First-principles data

At the r2SCAN+rVV10 level, Nb6PdZn intermetallic (Pm-3) (remark: the magnetic order is undecided) shows a highest magnetic moment on any atom of 0.10 Bohr magnetons, a saturation magnetization of 0.09 T, an absolute value of the spin polarization at EF of 17 % and a min(E_non-FM) − EFM of 1 meV per magnetic atom.
Measurements on V5S8 (C2/m) find an ordered moment of 1.5 μB (for V, neutron diffraction). At the r2SCAN meta-GGA level, pentavanadium octasulfide (V5S8) (C2/m) (remark: the magnetic order is undecided) shows a highest magnetic moment on any atom of 1.57 Bohr magnetons, a saturation magnetization of 0.06 T and an absolute value of the spin polarization at EF of 4 %.
At the r2SCAN+U level, strontium manganese oxide (Sr2MnO3) (Pnma) shows a highest magnetic moment on any atom of 3.81 Bohr magnetons, a saturation magnetization of 0.00 T and a min(E_non-FM) − EFM of -51 meV per magnetic atom.
At the r2SCAN meta-GGA level, magnesium cobalt chromium oxide (MgCoCrO4) (P4_122) shows a highest magnetic moment on any atom of 2.70 Bohr magnetons, a saturation magnetization of 0.16 T and a min(E_non-FM) − EFM of -207 meV per magnetic atom.
At the r2SCAN+U level, Sr2TaMoO6 (I4/m) shows a highest magnetic moment on any atom of 1.66 Bohr magnetons, a saturation magnetization of 0.00 T and a min(E_non-FM) − EFM of -47 meV per magnetic atom.
According to r2SCAN+U, GeMo31O47N (P1) has a highest magnetic moment on any atom of 1.71 Bohr magnetons, a saturation magnetization of 0.01 T and a min(E_non-FM) − EFM of -153 meV per magnetic atom.
According to r2SCAN meta-GGA, Mn2Ni3In intermetallic (P-3m1) has a highest magnetic moment on any atom of 3.83 Bohr magnetons, a saturation magnetization of 1.41 T, an absolute value of the spin polarization at EF of 59 % and a min(E_non-FM) − EFM of 17 meV per magnetic atom.
According to r2SCAN meta-GGA, Fe7Co11 intermetallic (P4/mmm) has a highest magnetic moment on any atom of 3.02 Bohr magnetons, a saturation magnetization of 2.32 T, an absolute value of the spin polarization at EF of 42 % and a min(E_non-FM) − EFM of 95 meV per magnetic atom.
At the r2SCAN meta-GGA level, FeGe16Si6O44(PO4) (C2) (remark: the magnetic order is undecided) shows a highest magnetic moment on any atom of 3.74 Bohr magnetons, a saturation magnetization of 0.06 T and a min(E_non-FM) − EFM of 0.0 meV per magnetic atom.
At the r2SCAN meta-GGA level, Co15IrPt56 intermetallic (Cm) shows a highest magnetic moment on any atom of 2.33 Bohr magnetons, a saturation magnetization of 0.53 T, an absolute value of the spin polarization at EF of 16 % and a min(E_non-FM) − EFM of 4 meV per magnetic atom.
According to r2SCAN meta-GGA, iron ruthenium iridium germanide (FeRuIrGe) (F-43m) has a highest magnetic moment on any atom of 3.34 Bohr magnetons, a saturation magnetization of 0.99 T, an absolute value of the spin polarization at EF of 62 % and a min(E_non-FM) − EFM of 112 meV per magnetic atom.
At the r2SCAN+rVV10 level, CoTa2F12·2H2O (P-1) (remark: the magnetic order is undecided) shows a highest magnetic moment on any atom of 2.59 Bohr magnetons, a saturation magnetization of 0.14 T and a min(E_non-FM) − EFM of 0.0 meV per magnetic atom.
At the r2SCAN meta-GGA level, uranium zirconium carbide (U4Zr5C9) (I4/mmm) (remark: the magnetic order is undecided) shows a highest magnetic moment on any atom of 0.44 Bohr magnetons, a saturation magnetization of 0.09 T, an absolute value of the spin polarization at EF of 8 % and a min(E_non-FM) − EFM of 0.0 meV per magnetic atom.
According to r2SCAN+U, magnesium vanadium oxide (MgVO2) (I4_1/amd) has a highest magnetic moment on any atom of 2.19 Bohr magnetons, a saturation magnetization of 0.00 T and a min(E_non-FM) − EFM of -228 meV per magnetic atom.
At the r2SCAN meta-GGA level, Gd4PdGa12 intermetallic (Im-3m) shows a highest magnetic moment on any atom of 7.11 Bohr magnetons, a saturation magnetization of 0.00 T, an absolute value of the spin polarization at EF of 0.00 % and a min(E_non-FM) − EFM of -22 meV per magnetic atom.
At the r2SCAN+U level, lithium barium copper fluoride (LiBaCuF6) (P312) (remark: the magnetic order is undecided) shows a highest magnetic moment on any atom of 1.23 Bohr magnetons, a saturation magnetization of 0.00 T and a min(E_non-FM) − EFM of 0.0 meV per magnetic atom.
At the r2SCAN meta-GGA level, tantalum tungsten manganese silicide (TaWMnSi6) (I4mm) (remark: the magnetic order is undecided) shows a highest magnetic moment on any atom of 1.67 Bohr magnetons, a saturation magnetization of 0.13 T, an absolute value of the spin polarization at EF of 8 % and a min(E_non-FM) − EFM of 0.0 meV per magnetic atom.
According to r2SCAN+rVV10, cesium barium germanide (CsBa4Ge3) (I4/mcm) (remark: the magnetic order is undecided) has a highest magnetic moment on any atom of 0.05 Bohr magnetons and a saturation magnetization of 0.01 T.
According to r2SCAN meta-GGA, MnCoAl2 intermetallic (R-3m) (remark: the magnetic order is undecided) has a highest magnetic moment on any atom of 2.63 Bohr magnetons, a saturation magnetization of 0.41 T, an absolute value of the spin polarization at EF of 47 % and a min(E_non-FM) − EFM of -33 meV per magnetic atom.
At the r2SCAN+rVV10 level, BaCo3O6 (Cmcm) (remark: the magnetic order is undecided) shows a highest magnetic moment on any atom of 0.25 Bohr magnetons, a saturation magnetization of 0.00 T, an absolute value of the spin polarization at EF of 0.00 % and a min(E_non-FM) − EFM of 0.0 meV per magnetic atom.
According to r2SCAN meta-GGA, manganese cobalt germanide (MnCo4Ge6) (I-42m) (remark: the magnetic order is undecided) has a highest magnetic moment on any atom of 4.27 Bohr magnetons, a saturation magnetization of 0.37 T, an absolute value of the spin polarization at EF of 0.00 % and a min(E_non-FM) − EFM of 4 meV per magnetic atom.
In the lab, CrSb (P63/mmc) shows an ordered moment of 2.7 μB (B8_1 (NiAs type), for Cr, given as 2S, below Neel point, neutron diffraction). According to r2SCAN+rVV10, NiAs-type chromium antimonide (P6_3/mmc) has a highest magnetic moment on any atom of 3.19 Bohr magnetons, a saturation magnetization of 0.00 T, an absolute value of the spin polarization at EF of 0.00 % and a min(E_non-FM) − EFM of -86 meV per magnetic atom.
At the r2SCAN meta-GGA level, yttrium zirconium iron boride (YZrFe6B4) (Pmmm) shows a highest magnetic moment on any atom of 1.99 Bohr magnetons, a saturation magnetization of 0.81 T, an absolute value of the spin polarization at EF of 45 % and a min(E_non-FM) − EFM of 6 meV per magnetic atom.
At the r2SCAN meta-GGA level, K2BiCu4O8 (P2/c) (remark: the magnetic order is undecided) shows a highest magnetic moment on any atom of 0.34 Bohr magnetons, a saturation magnetization of 0.05 T, an absolute value of the spin polarization at EF of 100 % and a min(E_non-FM) − EFM of 0.0 meV per magnetic atom.
At the r2SCAN meta-GGA level, copper oxide (Cu5O3) (P-3m1) shows a highest magnetic moment on any atom of 0.17 Bohr magnetons, a saturation magnetization of 0.11 T, an absolute value of the spin polarization at EF of 92 % and a min(E_non-FM) − EFM of 7 meV per magnetic atom.
At the r2SCAN+U+rVV10 level, HgCo3Si4O11Cl2 (Cm) (remark: the magnetic order is undecided) shows a highest magnetic moment on any atom of 2.60 Bohr magnetons, a saturation magnetization of 0.38 T and a min(E_non-FM) − EFM of 0.0 meV per magnetic atom.
As measured, LiFeO2 (tetragonal, I41/amd) has an ordered moment of 4.5 μB (for Fe, 77 K). According to HSE06 hybrid DFT, LiFeO2 (Cmc21) has a highest magnetic moment on any atom of 4.03 Bohr magnetons and a saturation magnetization of 1.59 T.
According to r2SCAN+U+rVV10, Cu7Al2O10 (P-1) has a highest magnetic moment on any atom of 0.66 Bohr magnetons, a saturation magnetization of 0.00 T and a min(E_non-FM) − EFM of -40 meV per magnetic atom.
According to r2SCAN meta-GGA, C14 MgCo2 (P6_3/mmc) has a highest magnetic moment on any atom of 1.87 Bohr magnetons, a saturation magnetization of 0.94 T, an absolute value of the spin polarization at EF of 61 % and a min(E_non-FM) − EFM of 67 meV per magnetic atom.
According to r2SCAN+rVV10, zinc scandium telluride (Zn4ScTe6) (C2/m) has a highest magnetic moment on any atom of 0.14 Bohr magnetons, a saturation magnetization of 0.00 T and a min(E_non-FM) − EFM of -13.9 meV per magnetic atom.
At the r2SCAN meta-GGA level, vanadium sulfide (V13S24) (C2/m) (remark: the magnetic order is undecided) shows a highest magnetic moment on any atom of 1.52 Bohr magnetons, a saturation magnetization of 0.13 T and an absolute value of the spin polarization at EF of 25 %.
Measurements on Co2ZrAl (Fm-3m) find a saturation moment per atom of 0.152 μB (L2_1). At the r2SCAN meta-GGA level, L21 Co2ZrAl shows a highest magnetic moment on any atom of 1.27 Bohr magnetons, a saturation magnetization of 0.00 T, an absolute value of the spin polarization at EF of 0.00 % and a min(E_non-FM) − EFM of -56 meV per magnetic atom.